Calculated properties

- Bi6MoO12 (R-3, #148): DFT-r2SCAN (remark: without LO-TO splitting) highest optical phonon frequency at Γ 771 cm-1
- Ag2VO2(PO4) (silver vanadium phosphorus oxide) (C2/m, #12): DFT-HSE06 (remark: without LO-TO splitting) highest optical phonon frequency at Γ 1088 cm-1
- Y2GeO5 (yttrium oxyorthogermanate) (C2/c, #15): DFT-HSE06 (remark: without LO-TO splitting) highest optical phonon frequency at Γ 831 cm-1
- wolframite-type MnMoO4 (P2/c): r2SCAN+U (remark: without LO-TO splitting) highest optical phonon frequency at Γ 831 cm-1; vs experimental value: MnMoO4 (C2/m): highest zone-centre phonon 944 cm⁻¹ (powder, Raman spectroscopy)
- HfZrO4 (P21/c): DFT-r2SCAN (remark: without LO-TO splitting) highest optical phonon frequency at Γ 790 cm-1
- CaY2O4 (Fd-3m, #227): DFT-r2SCAN (remark: without LO-TO splitting) highest optical phonon frequency at Γ 561 cm-1
- Ca3MgO4 (Cmmm): DFT-r2SCAN (remark: without LO-TO splitting) highest optical phonon frequency at Γ 536 cm-1
- cubic spinel zinc gallate: DFT-r2SCAN (remark: without LO-TO splitting) highest optical phonon frequency at Γ 709 cm-1; vs experimental value: highest zone-centre phonon 706 cm⁻¹ (powder, Raman)
- eulytine (bismuth orthosilicate): DFT-r2SCAN (remark: without LO-TO splitting) highest optical phonon frequency at Γ 985 cm-1
- double perovskite LiBa2ReO6 (Fm-3m): DFT-r2SCAN (remark: without LO-TO splitting) highest optical phonon frequency at Γ 810 cm-1
- Mg4Nb2O9 (P-3c1): DFT-r2SCAN (remark: without LO-TO splitting) highest optical phonon frequency at Γ 807 cm-1
- Sr2PaO4 (Pbam, #55): PBEsol+U (remark: without LO-TO splitting) highest optical phonon frequency at Γ 567 cm-1
- Ca2Mn3O8 (C2/m): DFT-r2SCAN (remark: without LO-TO splitting) highest optical phonon frequency at Γ 682 cm-1
- murdochite-type Ni6MnO8 (Fm-3m, #225): r2SCAN+U (remark: without LO-TO splitting) highest optical phonon frequency at Γ 598 cm-1
- CaTe2O5 (P21/c): DFT-r2SCAN (remark: without LO-TO splitting) highest optical phonon frequency at Γ 796 cm-1
- Ca2ZnSi2O7 (P-421m, #113): DFT-r2SCAN (remark: without LO-TO splitting) highest optical phonon frequency at Γ 1026 cm-1